Formula & Space group & System & observed & Functional & Computed electronic band gap [eV] \\
\hline
Hf2NbWC4 & C2/m & - & - & HSE06 & 0.0 \\
PH4I & P4/nmm & - & - & vdW-DF-C09 & 3.6 \\
HfTe5 & Cm & - & HfTe5 (Cmcm): band gap 0.03 eV (single crystal, 185 K, ARPES) & HSE06+D3 & 0.6 \\
BeHg3Te4 & Amm2 & - & - & r²SCAN50 & 2.9 \\
PdPtF8 & Imm2 & - & - & HSE06 & 2.5 \\
Nb5Tl & Cmmm & - & - & HISS+SOC & 0.0 \\
NiGe & P6/mmm & (10-10) surface, 10.0 Å film & - & WC & 0.0 \\
GeTe2 & - & film, in (001) orientation,, t ≈ 12 Å, outermost Te atoms replaced with Se & - & HSE06 & 0.8 \\
VSeSH & Pm & - & - & HSE12 & 1.6 \\
Pd2AuBi & - & film, in (110) orientation,, t ≈ 9 Å, outermost Au atoms replaced with Ag & - & r2SCAN & 0.0 \\
V2AlC & - & film, in (11-20) orientation,, thickness t ≈ 7 Å (ordered-cell indices), In substitution at the outermost Al sites & - & HSE06 & 0.0 \\
V8Au & I4/mmm & (100) surface, 13.3 Å film & - & HSE06 & 0.0 \\
Mg3ZnTe4 & Cm & - & - & TASK & 3.1 \\
Sb2Te3 & C2/m & - & Sb2Te3 (tetradymite, R-3m): band gap 0.3 eV (298 K) & r²SCAN+rVV10 & 0.3 \\
Mg2Ir3Zn6 (001) surface & C2/m & 9.5 Å thin film & - & PBEsol & 0.0 \\
bcc Na & - & - & band gap 0 eV (bcc, a metal, no gap) & r2SCAN & 0.0 \\
NaCu3Hg2Ge2S8 & C2 & - & - & TASK & 0.8 \\
RuAsSe (001) surface & P21/c & 5.7 Å thin film & - & PBEsol & 0.0 \\
Bi2Se2Te & R3m & ultrathin sheet, 1L & bulk Bi2Se2Te (alloy, R-3m): band gap 0.25 eV (ARPES at 10-80 K) & evGW0@PBEsol & 1.5 \\
Nb3MoCN2 & Immm & - & - & PBEsol & 0.0 \\
Nb4Mo & I4/m & (100) surface, 10.9 Å film & - & HSE06 & 0.0 \\
FePt8 & - & film, in (100) orientation,, ~8 Å thick ({110} of the parent cubic lattice) & - & HSE06 & 0.0 \\
Nb3B4 (010) surface & Immm & 8.2 Å thin film & bulk Nb3B4 (Immm): band gap 0 eV (metallic, no gap) & PBEsol & 0.0 \\
Mg5STeSe3 & Cm & - & - & evGW0@r²SCAN & 3.6 \\